Q: What does DFT-r2SCAN give for Rb2PdNi3O6 (space group C2/m)?
A: The largest spin moment on one atom is 0.070 μB.

Q: What does DFT (LDA) give for cubic Li₃SrAlTe₄ (space group P4̄3m) (-2% biaxial strain in the (001) plane)?
A: The electron effective mass is 0.31 electron masses.

When BaB2ZrO6 (R3c) is measured, the volume is 13.07 Å³/atom (diffraction).
Task: estimate the DFT-PBEsol result for BaB2ZrO6 (space group R-3).
Answer: volume 13.0 Å³ per atom

Q: What does DFT-PBE give for cubic LiLu₄AlSe₈ (space group F4̄3m) (+1.2% biaxial strain in the (110) plane)?
A: The hole mass (harmonic mean over directions) is 0.381 m_e.

Task: estimate the vdW-DF-cx result for PbZnSSe (space group R3m).
Answer: elastic constant C44 34.81 GPa, Poisson's ratio (Hill average) 0.333, longitudinal speed of sound in a polycrystal 3.838 km/s, transverse speed of sound in a polycrystal 1.919 km/s and elastic Debye temperature 228.4 K

In experiments on SnSe2 (P-3m1), the electronic permittivity is 10.7 (in the basal plane) and the refractive index is 2.88 (along c).
Task: estimate the DFT-PBEsol result for tetragonal tin(IV) selenide (SnSe₂) (space group I4̄2d) (remark: doubtful).
Answer: mean electronic relative permittivity 8.570 and long-wavelength refractive index (mean over directions) 2.928

As measured, Bi4Si3O12 (I-43d) has an optical gap of 4.35 eV (single crystal, transmission cut-off wavelength).
Task: estimate the r2SCAN0 result for Bi4Si3O12 (space group I-43d).
Answer: computed band gap 6.34 eV

Task: estimate the PET-OMAD-S (machine-learned potential) result for rhombohedral ordered In₀.₇₅Ga₀.₂₅P (space group R3m).
Answer: formation energy -0.23 eV per atom

When BP (F-43m) is measured, the volume is 11.77 Å³/atom (diffraction).
Task: estimate the r2SCAN+rVV10 result for BP (space group Fmm2).
Answer: volume 16.7 Å³ per atom

Q: What does DFT (LDA) give for monoclinic V₂WTiO₈ (space group Pm)?
A: The magnetic moment is 0.27 μB per atom.

Task: estimate the DFT-PBEsol result for β′-NbRu.
Answer: density of states within about 0.2 eV of the Fermi level 1.189 states/eV per atom and mean Fermi velocity 4.547 10⁵ m/s

Task: estimate the SevenNet-l3i5 (machine-learned potential) result for LuGa2AlO6 (space group Cm).
Answer: shear modulus (Hill average) 63.70 GPa, Young's modulus (Hill average) 166.0 GPa, Poisson's ratio (Hill average) 0.303, longitudinal speed of sound in a polycrystal 6.048 km/s, transverse speed of sound in a polycrystal 3.215 km/s and elastic Debye temperature 470.0 K

Q: What does PET-OMAD-S (machine-learned potential) give for trigonal Ge₃C (space group P3m1)?
A: The shear modulus (Hill average) is 16.78 GPa, the Young's modulus (Hill average) is 47.57 GPa, the elastic constant C11 is 145.0 GPa, the elastic constant C12 is 49.21 GPa, the elastic constant C13 is 74.16 GPa and the elastic constant C33 is 195.4 GPa.

Q: What does DFT-PBE give for trigonal ordered PbGe₀.₅Sn₀.₅ (space group P3m1) (remark: doubtful)?
A: The lattice constant c is 15.74 Å.

Q: What does DFT-PBEsol give for rhombohedral MnPdNi₂ (space group R3m) (remark: not the ground state)?
A: The computed band gap is 0.00 eV.

Task: estimate the DFT-PBEsol result for monoclinic Ce₃ZrO₈ (space group C2/m) (-1.5% biaxial strain in the (100) plane) (remark: doubtful).
Answer: hole mass (harmonic mean over directions) 1.829 m_e

Task: estimate the PET-OMat-S (machine-learned potential) result for tetragonal ordered Ta₀.₅Nb₀.₅Se₄ (space group P422).
Answer: formation energy -0.53 eV per atom

Q: What does GLLB-SC give for monoclinic BaSbCl (space group Cc) (+0.5% uniaxial strain along [010])?
A: The computed smallest direct gap is 0.933 eV.

Measurements on ZrN (Fm-3m) find a volume of 11.99 Å³/atom (diffraction).
Task: estimate the DFT-PBE result for rock-salt ZrN (space group Fm-3m).
Answer: volume 12.1 Å³ per atom

When TiSi (orthorhombic, Pnma) is measured, the density is 4.32 g/cm³ (theoretical density).
Task: estimate the DFT-PBEsol result for hexagonal titanium monosilicide (TiSi) (space group P6₃/mmc).
Answer: density 3.147 g/cm³, mean distance to the nearest neighbour 2.452 Å, lattice constant a 4.344 Å, lattice constant c 4.904 Å and shortest distance from Ti to another atom 2.452 Å

Q: What does DFT-PBE give for hexagonal CsAlSiO₄ (space group P6₃)?
A: The electron effective mass is 0.44 electron masses.

Q: What does GFN1-xTB (tight binding) give for hexagonal W₃ZrS₄Se₄ (space group P6̄m2) (+1.2% biaxial strain in the (0001) plane) (remark: doubtful: it relaxed to a cell whose proportions differ from the given one's by over 8%)?
A: The volume is 19.4 Å³ per atom.

In experiments on SnSe (Pnma), the band gap is 0.9 eV (approximate).
Q: What does HSE06@PBE give for NaCl-type tin(II) selenide?
A: The computed band gap is 0.00 eV.

Task: estimate the WC result for hexagonal Co₇Si₄ (space group P6̄m2) (spins ferromagnetic) (remark: doubtful: it includes the strain energy of another functional's geometry).
Answer: formation energy -0.38 eV per atom

Experimentally, CsSnCl3 (Pm-3m) has a band gap of 2.83 eV (cubic perovskite, powder, 300 K, UV-visible diffuse reflectance).
Task: estimate the GW (G₀W₀@LDA) result for cubic cesium trichlorostannate (space group Pm3̄m).
Answer: computed smallest direct gap 1.608 eV

Q: What does PET-OMat-S (machine-learned potential) give for trigonal MgCoO₂ (space group P3m1) (remark: not the ground state)?
A: The lowest optical phonon at the zone centre (negative if imaginary) is 127.3 cm⁻¹.

Task: estimate the DFT-PBE result for orthorhombic NbW₂Mo₃ (space group Cmm2) (+3% biaxial strain in the (010) plane, other dimensions held).
Answer: density of states within about 0.2 eV of the Fermi level 0.538 states/eV per atom, energy relative to the unstrained cell 48.71 meV/atom and mean in-plane stress, positive in tension 15.19 GPa

Measurements on unstrained NbC (Fm-3m) find a density of 7.6 g/cm³ (given as specific gravity).
Task: estimate the DFT-PBEsol result for rock-salt niobium(IV) carbide (space group Fm3̄m) (-2.4% biaxial strain in the (001) plane).
Answer: density 8.275 g/cm³, mean distance to the nearest neighbour 2.168 Å, shortest distance from C to its first shell of neighbours 2.168 Å, longest distance from C to its first shell of neighbours 2.239 Å and strain normal to the (001) plane 0.807 %

Q: What does DFT (LDA) give for cubic caesium bromide (CsBr) (space group Fm3̄m) (on the lattice of CsCl)?
A: The electron effective mass is 0.33 electron masses.

Task: estimate the MACE-MPA-0+D3(BJ) (machine-learned potential) result for cubic KLaSn₂O₆ (space group Fm3̄m).
Answer: lowest optical phonon at the zone centre (negative if imaginary) -234.1 cm⁻¹

Task: estimate the MACE-MPA-0 (machine-learned potential) result for monoclinic ordered YTa₀.₅Nb₀.₅O₄ (space group C2).
Answer: volume 12.8 Å³ per atom

Q: What does PBE+U give for orthorhombic Eu₃Ag₈B₆ (space group Fmmm)?
A: The volume is 16.4 Å³ per atom.